Calculated properties

crystal	space group	case	measured	method	result
hexagonal Ti5Si3	-	-	formation enthalpy -580 kJ/mol, or -0.75 eV/atom (298 K)	PET-OMATPES (a learned potential that was trained on r2SCAN), at its own relaxed structure and not DFT's	ΔHf -0.80 eV per atom
Sc2Co	I4/mcm	-	-	r2SCANh	spin moment per Sc atom 0.00 μB; spin moment per Co atom 1.46 μB
cubic Laves phase GdFe2	-	-	-	revPBE	volume per atom 16.9 Å³ per atom
rock-salt TmTe	Fm-3m	4f electrons in the valence	a = 6.35 Å (NaCl structure)	HSEsol	cell length a 6.325 Å
Bi2O2Se	I4/mmm	-	-	PBE0	computed band gap Eg 1.75 eV
M'-YTaO4	P2/c	-	volume 12.22 Å³/atom (diffraction)	PBE0	volume per atom 12.3 Å³ per atom
CsBi4Te6	C2/m	-	-	DFT (r2SCAN)	ΔHf -0.44 eV per atom
SbF3	Ama2	-	volume 16.76 Å³/atom (diffraction)	r2SCAN+rVV10	volume per atom 15.5 Å³ per atom
ThOSe	P4/nmm	-	a = 4.018, c = 7.02 Å (single crystal, 100 K, single-crystal X-ray diffraction)	vdW-DF-cx	cell length a 4.011 Å; c-axis lattice parameter 7.011 Å
D023 ZrAl3	I4/mmm	-	volume 17.34 Å³/atom (diffraction)	vdW-DF3-opt2	volume per atom 17.3 Å³ per atom
LiEuPSe4	Ama2	geometry optimized at the r²SCAN+rVV10 level	band gap 2.0 eV	LC-ωPBE	computed band gap Eg 6.33 eV
copper zinc tin selenide Cu2ZnSnSe4	I-42m	-	volume 22.93 Å³/atom (diffraction)	PBE+D3	volume per atom 22.9 Å³ per atom
LaPdBi	F-43m	-	-	B3LYP	volume per atom 28.9 Å³ per atom
monoclinic ZnAs2	-	structure from r2SCAN relaxation	band gap 0.92 eV	DD-r2SCANH with spin-orbit coupling	computed minimum direct band gap 0.88 eV
orthorhombic CsPbBr3	-	-	bulk modulus 17.5 GPa (orthorhombic perovskite, 300 K, high-pressure synchrotron powder XRD)	hybrid DFT (HSE06)	bulk modulus 18 GPa
zinc blende GaSb	F-43m	-	zone-centre TO phonon 28.3 meV (zincblende, inelastic neutron scattering)	r2SCAN+D4	transverse optical phonon frequency at the Γ point 227 cm-1